Computed values

[HSE06] GdInAl3 in I4mm (remark: not the ground state): lowest optical phonon at the zone centre (negative if imaginary) = 48.57 cm⁻¹
[PBEsol] Cs2MgSnCl6 in Fm-3m: lowest optical phonon at the zone centre (negative if imaginary) = 13.08 cm⁻¹
[PBEsol] Zn2HgSbI3 in Pm: lowest optical phonon at the zone centre (negative if imaginary) = 19.18 cm⁻¹
[HSE06] ordered SrAuAs0.75P0.25 in Imm2: lowest optical phonon at the zone centre (negative if imaginary) = 24.67 cm⁻¹
[PBEsol] Li2AgSn in F-43m: lowest optical phonon at the zone centre (negative if imaginary) = 127.0 cm⁻¹, electron-phonon coupling constant λ = 0.338, electrons' mean free path at 300 K = 14.63 nm
[r2SCAN+D3(BJ)] ordered GeS0.5Te0.5Se in Cm: lowest optical phonon at the zone centre (negative if imaginary) = 51.09 cm⁻¹
[HISS] Pb2IrRhN2 in Pmmm: lowest optical phonon at the zone centre (negative if imaginary) = -27.75 cm⁻¹
[r2SCAN+D3(BJ)-ATM] K2SeS in P63mc, +4.5% biaxial strain in the (0001) plane: lowest optical phonon at the zone centre (negative if imaginary) = 41.59 cm⁻¹, mean electronic relative permittivity = 3.417, long-wavelength refractive index (mean over directions) = 1.849
[PBEsol] NaAgGa2Te4 in I-4: lowest optical phonon at the zone centre (negative if imaginary) = 20.64 cm⁻¹
[PBEsol] HgF2 in Pnma, +3% strain along the [100] axis, no transverse cell relaxation: lowest optical phonon at the zone centre (negative if imaginary) = 20.10 cm⁻¹
[SevenNet-l3i5 (machine-learned potential)] In2Sc2Zr in I4/mmm: lowest optical phonon at the zone centre (negative if imaginary) = 34.03 cm⁻¹
[PBEsol] Cs2PbGeBr6 in R-3, under an applied pressure of 3 GPa: lowest optical phonon at the zone centre (negative if imaginary) = 16.34 cm⁻¹
[PET-OMat-S (machine-learned potential)] Fe4Ga3 in I4/mmm: lowest optical phonon at the zone centre (negative if imaginary) = 99.71 cm⁻¹
[r²SCAN] V3Co4Zn in R-3m, using the Ti3Co4Zn cell parameters: lowest optical phonon at the zone centre (negative if imaginary) = 82.93 cm⁻¹
[PBEsol] Cd2SSe in I41/amd, -1.5% biaxial strain in the (001) plane: lowest optical phonon at the zone centre (negative if imaginary) = 50.00 cm⁻¹
[r²SCAN] Zn4InGaO7 in P6_3/mmc: lowest optical phonon at the zone centre (negative if imaginary) = 24.99 cm⁻¹, mean electronic relative permittivity = 4.152, long-wavelength refractive index (mean over directions) = 2.038
[HSE03] Y2AgGa in Amm2: lowest optical phonon at the zone centre (negative if imaginary) = 96.62 cm⁻¹
[PBEsol] L12 NbIr3, +3% strain along the [110] axis, no transverse cell relaxation: lowest optical phonon at the zone centre (negative if imaginary) = 113.7 cm⁻¹
[r²SCAN] SrAl2S4 in I422: lowest optical phonon at the zone centre (negative if imaginary) = 63.30 cm⁻¹, mean electronic relative permittivity = 4.230, long-wavelength refractive index (mean over directions) = 2.057, birefringence (extraordinary less ordinary index) = 0.104
[PET-MAD-S 1.6 (machine-learned potential)] ordered Ta0.75Nb0.25W in Cmmm: lowest optical phonon at the zone centre (negative if imaginary) = 114.3 cm⁻¹
[PBEsol] ScNi4Ga in Cmmm: lowest optical phonon at the zone centre (negative if imaginary) = 81.87 cm⁻¹
[r2SCAN+D3(BJ)] 2H-WSe2, under an applied pressure of 1 GPa: lowest optical phonon at the zone centre (negative if imaginary) = 25.65 cm⁻¹, mean lattice thermal conductivity at 300 K = 41.23 W/(m K), lattice thermal conductivity across the c axis at 300 K = 59.53 W/(m K), lattice thermal conductivity along the c axis at 300 K = 4.636 W/(m K), mean lattice thermal conductivity at 300 K with a single isotope of each element = 44.64 W/(m K); vs experiment: WSe2 (P63/mmc) at ambient pressure: thermal conductivity 2 W/(m K) (along c, bulk), thermal conductivity 40 W/(m K) (in the basal plane, 295 K, time-domain thermoreflectance), thermal conductivity 2.45 W/(m K) (along c, 295 K, time-domain thermoreflectance)
[MACE-MPA-0 (machine-learned potential)] Nb3Co2Cu in P-3m1, under uniaxial strain of +1% in the [11-20] direction: lowest optical phonon at the zone centre (negative if imaginary) = 74.63 cm⁻¹
[SevenNet-l3i5 (machine-learned potential)] MgNiIn in I4mm: lowest optical phonon at the zone centre (negative if imaginary) = 146.1 cm⁻¹
[PET-OMat-S (machine-learned potential)] TaNiAs in P6_3/mmc: lowest optical phonon at the zone centre (negative if imaginary) = 68.53 cm⁻¹
[SevenNet-l3i5+D3(BJ) (machine-learned potential)] Cd2GeO4 in C2/m: lowest optical phonon at the zone centre (negative if imaginary) = 63.52 cm⁻¹
[MACE-MPA-0 (machine-learned potential)] ZnWF6 in P312: lowest optical phonon at the zone centre (negative if imaginary) = 97.37 cm⁻¹
[PET-OMat-S+D3(BJ) (machine-learned potential)] ZrSiC2 in P3m1, under an applied pressure of 7.5 GPa: lowest optical phonon at the zone centre (negative if imaginary) = 154.4 cm⁻¹
[vdW-DF2] CoCN2 in P6_3/mmc: lowest optical phonon at the zone centre (negative if imaginary) = 74.86 cm⁻¹
[GAM] Hg4ZnSe2Te3 in R3m, -3% biaxial strain in the (11-20) plane, other dimensions held: lowest optical phonon at the zone centre (negative if imaginary) = 14.80 cm⁻¹
[SevenNet-0 (machine-learned potential)] In3Al2GaSb6 in P31m, +1.5% biaxial strain in (0001), no Poisson relaxation: lowest optical phonon at the zone centre (negative if imaginary) = 44.37 cm⁻¹
[PBEsol] Be5Pt in F-43m, applied [001]–[110] shear of +1.12%: lowest optical phonon at the zone centre (negative if imaginary) = 276.7 cm⁻¹